Simulation summary

Compound, Space group, Theory, Remark, E_form [eV per atom], lab value
AlNbO5Sr, "C2/c, no. 15", GGA-PBEsol, -, -3.0, -
B2NP, "P-4m2, no. 115", GGA-PBEsol, -, -0.4, -
S2Sc6Te3, "C2, no. 5", r2SCAN meta-GGA, -, -1.4, -
SrYZn2Ga2, P-3m1, GGA-PBEsol, -, -0.5, -
AlC4CdGe2Mo8, "Imm2, no. 44", SOGGA11, doubtful: it includes the strain energy of another functional's geometry, -0.2, -
bismuth selenoiodide, "Pnma, no. 62", r²SCAN+D3(BJ), doubtful: it includes the strain energy of another functional's geometry, -0.6, "formation enthalpy -103 kJ/mol (at 298 K, by electromotive force measurements)"
Ge3NbSiTi, "C2, no. 5", mBEEF, doubtful: it includes the strain energy of another functional's geometry, -0.4, -
AgBr3Cl3KRe, "P1, no. 1", GGA-PBEsol, -, -0.8, -
MgZn5Se6, P-62m, BLYP, doubtful: it includes the strain energy of another functional's geometry, -0.7, -
LaAuCuPt, Cmc21, PET-MAD-S 1.6 (machine-learned potential), -, -0.7, -
Ba2HgAsP, Cmc21, r2SCAN meta-GGA, -, -1.0, -
NbPd3, "P6_3/mmc, no. 194", DFT-LDA, -, -0.5, -
Ba2BiI, "R-3m, no. 166", SevenNet-l3i5 (machine-learned potential), doubtful: it relaxed to a cell whose proportions differ from the given one's by over 8%, -1.4, -
Ba2O6TaZr, "Fm-3m, no. 225", MACE-MPA-0 (machine-learned potential), -, -3.2, -
AgBi3Te4, "I4/mmm, no. 139", GGA-PBEsol, -, -0.1, -
ClF7H4Na4, "Cm, no. 8", PET-MAD-S 1.6+D3(BJ) (machine-learned potential), -, -2.3, -